compound & space group & experiment & method & volume [Å³/atom] \\
\hline
NaTaSeF$_4$ & Cc & - & r2SCAN+rVV10 & 18 \\
Rb$_6$OTe$_2$ & P-3m1 & - & r2SCAN+rVV10 & 36 \\
β-barium metaphosphate & - & volume = 14.08 Å³/atom (diffraction) & r²SCAN & 14 \\
KNa(NO2)2 & Pmm2 & - & r²SCAN & 16 \\